DFT results

PET-OMAD-S+D3(BJ) (machine-learned potential) predicts that tetragonal Ba2 O6 Pb1 Zr1 (space group P4/mmm, No. 123) (biaxial ε∥ = -3%, (001) plane) has an elastic strain energy of 28.49 meV atom⁻¹ and an average in-plane stress (tensile positive) of -10.92 GPa. MS2 predicts that tetragonal Ag2 Mg1 O4 Si1 (space group I-4, No. 82) (remark: doubtful) has a hole effective mass (harmonic mean over directions) of 2.323 m₀. DFT (PBEsol) gives orthorhombic O6 Pb2 Sn1 Ti1 (space group Pmm2, No. 25) (8 GPa) a hole effective mass (harmonic mean over directions) of 0.508 m₀. DFT (PBE) gives trigonal C6 Ta5 V1 (space group P-3m1, No. 164) (uniaxially strained by +3% along [11-20]) a strain averaged over the two transverse directions of -0.713 %. r2SCAN meta-GGA predicts that orthorhombic Ge2 Pd1 Ru1 (space group Pmc2_1, No. 26) has an atomic volume of 15.3 A^3/atom. SevenNet-l3i5 (machine-learned potential) predicts that monoclinic C4 Hf2 W1 Zr1 (space group C2/m, No. 12) (biaxial ε∥ = -0.5%, (100) plane) has an elastic strain energy of 0.868 meV atom⁻¹ and an average in-plane stress (tensile positive) of -2.309 GPa. DFT (PBEsol) gives monoclinic Ge1 Hf2 Si3 Ti2 (space group Pm, No. 6) a lattice parameter a of 5.136 Å, a lattice parameter b of 3.663 Å, a unit cell dimension c of 7.241 Å, a density ρ of 7.938 g/cm^3, a ⟨dNN⟩ of 2.521 Å and a conventional unit-cell parameter β of 110.6 °. DFT (PBE) predicts that trigonal Ga5 In3 Sb8 (space group P3m1, No. 156) has a density ρ of 5.326 g/cm^3, a ⟨dNN⟩ of 2.739 Å, a lattice parameter a of 4.501 Å, a unit cell dimension c of 29.62 Å and a Sb-site bond length averaged over the 4 nearest neighbours of 2.765 Å. vdW-DF-C09 predicts that monoclinic Ag1 Cu1 O8 Sr4 (space group C2/m, No. 12) (biaxial ε∥ = -4.5%, (001) plane) (remark: doubtful) has a N(E) within ~0.4 eV of EF of 0.323 states/eV per atom. MACE-MPA-0 (machine-learned potential) gives orthorhombic Cs2 Li1 S4 V1 (space group Fddd, No. 70) an atomic volume of 33.0 A^3/atom. Experiment gives it a volume of 29.98 Å³/atom (diffraction). EAM (force field) predicts that monoclinic Ag1 Au3 Pd2 (space group C2/m, No. 12) (biaxial ε∥ = -0.5%, (001) plane) has an atomic volume of 16.0 A^3/atom. r2SCAN meta-GGA predicts that corundum-type Mg4Ta2O9 (space group P-3c1) has a lattice parameter a of 5.151 Å, a unit cell dimension c of 14.03 Å, a density ρ of 6.214 g/cm^3, a ⟨dNN⟩ of 1.966 Å, a minimum first-shell coordination distance d_min of Ta of 1.906 Å and a longest Ta bond length in the first coordination shell of 2.120 Å. In experiments on Mg4Ta2O9 (P-3c1), a = 5.163, c = 14.035 Å (single crystal, single-crystal X-ray diffraction).